{"formula": "hexagonal chromium(I) hydride", "sg": "#194", "xc": "rVV10", "polycrystalline shear modulus G [GPa]": 157, "Young's modulus (isotropic average) [GPa]": 387, "polycrystalline Poisson's ratio ν": 0.236, "C11 [GPa]": 427, "C12 [GPa]": 164, "C13 [GPa]": 141}
{"formula": "LiLuF4", "sg": "I41/a", "xc": "DFT-r2SCAN", "polycrystalline shear modulus G [GPa]": 35.6, "Young's modulus (isotropic average) [GPa]": 94.9, "polycrystalline Poisson's ratio ν": 0.331, "C11 [GPa]": 138, "C12 [GPa]": 59.3, "C13 [GPa]": 68.0}
{"formula": "α-yttrium", "measured": "shear modulus = 25.5 GPa (α), Young's modulus = 64.8 GPa (hcp), Poisson's ratio = 0.243 (α), C11 = 77.9 GPa (hexagonal, single crystal, 298 K, adiabatic), C12 = 28.5 GPa (single crystal, 300 K), C13 = 21 GPa", "xc": "revTPSS", "polycrystalline shear modulus G [GPa]": 28.0, "Young's modulus (isotropic average) [GPa]": 68.8, "polycrystalline Poisson's ratio ν": 0.229, "C11 [GPa]": 80.8, "C12 [GPa]": 25.8, "C13 [GPa]": 20.8}
{"formula": "ferrous aluminate", "sg": "#227", "measured": "shear modulus = 84 GPa (hercynite spinel), Poisson's ratio = 0.324 (spinel, 298 K, Hill average from single-crystal constants, ultrasonic pulse), C11 = 266 GPa (hercynite, spinel, single crystal, 298 K), C12 = 182.5 GPa (single crystal, MHz ultrasonics)", "xc": "LAK", "polycrystalline shear modulus G [GPa]": 88.2, "Young's modulus (isotropic average) [GPa]": 231, "polycrystalline Poisson's ratio ν": 0.312, "C11 [GPa]": 277, "C12 [GPa]": 169, "C13 [GPa]": 169}